MoReIr2 (No. 25); r2SCAN; rms Fermi velocity: 6.97 10⁵ m/s; Drude plasma frequency for E ∥ a: 6.89 eV; plasma frequency for light polarized along b: 6.41 eV; unscreened plasma frequency along c: 5.46 eV
Pd3Hg7 (No. 11); r2SCAN; ρ: 12.52 g/cm3; decomposition energy ΔEd (compound minus competing phases): 21 meV/atom; cohesion energy: 1.70 eV/atom; electronic DOS g(EF): 0.37 per eV per atom
Cu3WO6 (No. 205); r2SCAN+U; formation energy per atom: -1.35 eV/atom
MgCrO4 (magnesium chromate) (No. 152); r2SCAN; formation energy per atom: -2.19 eV/atom; vs experiment: MgCrO4 (phase not stated): formation enthalpy -318.3 kcal/mol
HgMoTe2 (No. 187); optB86b-vdW; net magnetic moment μ: 0.00 μB per atom
(11-20) Al2TeO6 surface (No. 162); r2SCAN; surface energy γ: 1.65 J/m2
Ti3Sn2O8 (No. 166); r2SCAN; formation energy per atom: -2.67 eV/atom
In8As6Te3 (No. 8); r2SCAN+rVV10; G-modulus: 23 GPa; Young's modulus: 60 GPa
Ni3Ga2GeSi3 (No. 156); r2SCAN; G-modulus: 56 GPa; Young's modulus: 149 GPa
(10-13) Th2O2S surface (No. 164); r2SCAN; surface energy γ: 0.97 J/m2
Sr2LaIn5As6 (No. 156); r2SCAN+rVV10; computed electronic band gap: 0.31 eV
In2Ga7Te9 (C2/m); r2SCAN+rVV10; formation energy per atom: -0.39 eV/atom
(110) YAu2 surface (No. 139); RPBE (remark: on (110), next to Y); dissociative adsorption barrier of gas-phase CO2 (RPBE): 1 eV; RPBE activation energy for CO2* dissociation: 1.49 eV; ETS for CO2 dissociation in RPBE: 1.00 eV; RPBE dissociative adsorption energy of CO2 (adjacent fragments): 0.81 eV
Zr5OsTe3 (Pnma); r2SCAN; atomic volume: 27.6 Å³ per atom
Bi6CuZr6S19Cl5 (No. 11); HSE06; computed electronic band gap: 1.56 eV
CrTe16S7O56 (No. 6); r2SCAN+rVV10; ρ: 4.67 g/cm3; decomposition energy ΔEd (compound minus competing phases): 12 meV/atom; cohesion energy: 4.07 eV/atom
(COS)(CO2)5 (Pc); r2SCAN+rVV10; ρ: 1.73 g/cm3; decomposition energy ΔEd (compound minus competing phases): 35 meV/atom; cohesion energy: 5.72 eV/atom
NaGeS2 (No. 2); r2SCAN; computed smallest direct band-gap energy Eg,dir: 2.22 eV; computed SOC-corrected band gap: 2.22 eV
(100) NaLiRh5CuAu4In20 surface (No. 8); r2SCAN (remark: on the NaRhAuIn4 side of (100), with the saddle 0.03 eV below the gas); CO2 dissociation barrier starting from the gas-phase molecule at the r2SCAN level: 0.00 eV
CaNd2Ga2O7 (No. 9); r2SCAN; atomic volume: 12.2 Å³ per atom
L12 NbCo3 (No. 221); r2SCAN; bulk modulus B0: 236 GPa
Sc2AsS (No. 194); r2SCAN; formation energy per atom: -1.84 eV/atom
K3BiO3 (I-43m); r2SCAN; atomic volume: 21.8 Å³ per atom
RuIrZn6 (No. 164); r2SCAN; bulk modulus B0: 157 GPa
Ba5Sb4Te3 (P-3m1); PBEsol; bulk modulus B0: 34 GPa
HfNiPb (No. 216), neutral vacant Ni site (Va(Ni)), Ni-rich conditions; r2SCAN; E_form: 1.89 eV
Ba2CdTeO6 (I4/m); HSE06; computed smallest direct band-gap energy Eg,dir: 3.02 eV; computed SOC-corrected band gap: 3.02 eV; vs experiment: band gap 3.3 eV (powder, diffuse reflectance)
Y4SiTe3 (No. 13); r2SCAN; net magnetic moment μ: 0.00 μB per atom
W3TeSe5 (Cmc21); HSE06; computed smallest direct band-gap energy Eg,dir: 1.69 eV; computed SOC-corrected band gap: 1.28 eV
TiGaAlGe (No. 129); LDA; G-modulus: 77 GPa; Young's modulus: 190 GPa
RbZr4O2N3 (No. 166); r2SCAN; ρ: 6.46 g/cm3; decomposition energy ΔEd (compound minus competing phases): 218 meV/atom; cohesion energy: 6.43 eV/atom; electronic DOS g(EF): 0.20 per eV per atom
Ga3AlN4 (I-42m); r2SCAN; G-modulus: 117 GPa; Young's modulus: 293 GPa